We ran HSE06+D3 on Cd1 Se1 [P3221, No. 154] (remark: doubtful) and found that its volume per atom is 25.4 Å³/atom. When Cd1 Se1 (P63mc) is measured, the volume is 28.05 Å³/atom (diffraction).

When Ag1 Mo1 Pt2 [P4/mmm, No. 123] is calculated with LDA, the formation energy from the elements is -0.25 eV/atom.

We ran LDA on Be1 H1 Sb1 Sr1 [P3m1, No. 156] (ε = +3% along [0001], all other strain components zero) and found that its calculated direct band gap is 2.090 eV.

When Al2 Ba2 Ge1 Si1 Zn4 [Amm2, No. 38] (-2.25% uniaxial strain parallel to [001]) is calculated with r²SCAN, the unit-cell edge length a is 6.383 angstrom, the lattice parameter b is 6.419 angstrom, the cell length c is 10.52 angstrom, the D_calc is 5.322 g/cm3, the mean nearest-neighbor separation is 2.744 angstrom and the smallest first-neighbour distance of germanium is 2.599 angstrom.

We ran r²SCAN on In1 Li1 Se4 Zn2 [I-42m, No. 121] and found that its conduction-band effective mass is 0.17 mₑ.

When O4 Pb3 [Pbam, No. 55] (-0.75% equibiaxial strain in (100)) is calculated with HSE06, the calculated direct band gap is 2.608 eV.

When Ga1 In1 S1 Se2 [Cc, No. 9] is calculated with r2SCAN+D4 (remark: doubtful: it includes the strain energy of another functional's geometry), the ΔE_mix vs. I41md In2SSe2 and I41md Ga2SSe2 is -2.347 meV per atom.

We ran EAM (force field) on Al3 Co1 [P4/mmm, No. 123] and found that its arithmetic mean of the Voigt and Reuss shear moduli is 37.84 GPa, its Young's modulus (Voigt–Reuss–Hill average) is 99.15 GPa, its elastic tensor component C11 is 152.0 GPa, its elastic tensor component C12 is 53.91 GPa, its elastic tensor component C13 is 69.55 GPa and its elastic tensor component C33 is 101.9 GPa.

We ran BLYP on chalcopyrite AgAlTe2 (-1.6% uniaxial strain parallel to [110]) and found that its calculated direct band gap is 1.201 eV. Experimentally, unstrained AgAlTe2 (chalcopyrite, I-42d) has a band gap of 2.27 eV (300 K).

When Y2AsN [P4/mmm] is calculated with PBEsol, the volume per atom is 19.4 Å³/atom.

When CaAu4P2 [R-3m] is calculated with MACE-MPA-0 (machine-learned potential), the bulk elastic modulus is 62 GPa.

When BaNiPF [P4/nmm] (-1.6% biaxial strain in the (001) plane) is calculated with r²SCAN, the volume per atom is 18.4 Å³/atom.